DFT results

cesium sodium rhodium bromide (Cs2NaRhBr6) (space group #164) | r²SCAN+rVV10 | calculated band gap Eg 1.74 eV
Ca6Sb2AsP (space group #14) | HSE06 hybrid DFT | calculated band gap Eg 1.69 eV
C12H12N2 (space group #2) | r²SCAN+rVV10 | calculated band gap Eg 3.15 eV
sodium ruthenium oxide (NaRuO3) (space group #148) | HSE06 hybrid DFT | calculated band gap Eg 2.28 eV
potassium aluminum antimonide (KAlSb4) (space group #62) | HSE06 hybrid DFT | calculated band gap Eg 0.71 eV
CaLaZn2Ga2 intermetallic (space group #164) | r2SCAN meta-GGA | calculated band gap Eg 0.00 eV
Li3PoO3(OH) (space group P21/m) | r²SCAN+rVV10 | calculated band gap Eg 3.93 eV
C18H10F8 (space group #2) | HSE06 hybrid DFT | calculated band gap Eg 2.72 eV
tetragonal GeO2 | GW (G0W0 from r²SCAN) | calculated band gap Eg 4.40 eV [expt.: band gap = 4.68 eV (rutile, 10 K, optical absorption)]
potassium barium plutonium fluoride (K2BaPuF8) (space group #119) | r2SCAN meta-GGA | calculated band gap Eg 1.65 eV
palladium copper antimonide (Pd4Cu3Sb) (space group #51) | HSE06 hybrid DFT | calculated band gap Eg 0.00 eV
Ba3LaInW2O12 (space group #160) | HSE06 hybrid DFT | calculated band gap Eg 4.48 eV